Computed values

hexagonal AuGeSc (P63mc), +3% biaxial strain parallel to (11-20); r²SCAN; lattice strain perpendicular to the (11-20) planes -2.730 %
tetragonal CeIn5Rh (P4/mmm), -3.6% equibiaxial strain in (001), other strain components zero; GGA-PBE; magnetic moment per atom 0.1 μ_B/atom
orthorhombic CoNiW2 (Pmmm); LDA; DOS within ~0.2 eV of EF 0.740 states/eV per atom; mean carrier speed at the Fermi energy 3.769 10⁵ m/s
rock-salt BaO (Fm-3m), under 4 GPa pressure; PBE+SOC; reciprocal of the direction-averaged inverse hole effective mass 0.948 mₑ
hexagonal C2TiW (P-6m2); GGA-PBEsol (remark: doubtful); DOS within ~0.2 eV of EF 0.385 states/eV per atom
hexagonal TeZn (P63mc), -3% uniaxial strain parallel to [0001]; GGA-PBEsol; calculated VBM–CBM gap 1.1 eV [measured: TeZn (P63mc): band gap 2.3 eV (nanostructure, micro-photoluminescence of single nanowires at room temperature)]
wurtzite AlAs (P63mc); r²SCAN; transverse elastic wave velocity in the polycrystal 3.446 km/s; elastic Debye temperature θD 401.6 K [measured: AlAs (cubic, F-43m): Debye temperature 417 K (300 K)]
cubic BaTiO3 (Pm-3m), +3.38% shear strain between [001] and [110]; GW (G₀W₀@PBE); calculated smallest direct gap 2.930 eV [measured: unstrained BaTiO3 (Pm-3m): band gap 3.41 eV (thermal gap from high-temperature equilibrium conductivity (above 600 C), conductivity minimum vs PO2)]
PtS8Sn2V, 2D form, biaxially strained in plane by -0.8%; HSE; magnetic moment per atom 0.1 μ_B/atom
trigonal AlGa3N3Sb (P3m1); MACE-MPA-0 (machine-learned potential) (remark: doubtful: it relaxed to a cell whose proportions differ from the given one's by over 8%); bulk modulus B0 96 GPa
trigonal Cu2HfO4Zn (P-3m1); GGA-PBE (remark: doubtful: it includes the strain energy of another functional's geometry); formation energy per atom -1.4 eV atom⁻¹
tetragonal BaO6PbTi2 (P4/mmm), +1% biaxial strain parallel to (110); GGA-PBE; volume per atom 13 A^3/atom
tr3-CaSi2, relaxed from R-3m polymorph 1; GGA-PBEsol (remark: doubtful); ab-plane unscreened plasma frequency 2.138 eV
tetragonal HfO6Pb2Zr (P4mm); r²SCAN; electron band mass 0.33 mₑ
trigonal GeHfMg4O8 (P3m1); SevenNet-0 (machine-learned potential); formation energy per atom -2.6 eV atom⁻¹
rock-salt NV (Fm-3m); SevenNet-0 (machine-learned potential) (remark: without LO-TO splitting); ω_max(Γ) 272 cm⁻¹
monoclinic GeN8Si2Sn3 (Pm), +1.5% biaxial strain parallel to (100); revPBE+D3(BJ); electron band mass 0.23 mₑ
orthorhombic Hf2MgO5 (Cmcm); WC (remark: doubtful); reciprocal of the direction-averaged inverse hole effective mass 1.006 mₑ
trigonal LiNaNbSe2 (P3m1); GGA-PBE; DOS within ~0.2 eV of EF 0.462 states/eV per atom
trigonal Mo2Se3Te (P3m1), -2% biaxial strain parallel to (0001); MACE-MPA-0+D3(BJ) (machine-learned potential); strain energy per atom 9.000 meV/atom; mean biaxial stress (tension positive) -3.546 GPa
monoclinic As3Cl3Cs4 (Cm), -1% biaxial strain parallel to (001); r²SCAN; calculated smallest direct gap 0.579 eV
Fe5Ni2 (C2/m), -2.4% biaxial strain in the (001) plane; GGA-PBE (remark: doubtful); strain energy per atom 16.11 meV/atom
cubic ErNi4Re (F-43m); PET-OMat-S (machine-learned potential); arithmetic mean of the Voigt and Reuss shear moduli 44.80 GPa; VRH-averaged elastic modulus E 123.0 GPa; second-order elastic constant C11 231.3 GPa; second-order elastic constant C12 126.6 GPa; second-order elastic constant C44 40.37 GPa
CuCo3 (P-6m2), at 20 GPa; PET-OMat-S (machine-learned potential); volume per atom 10 A^3/atom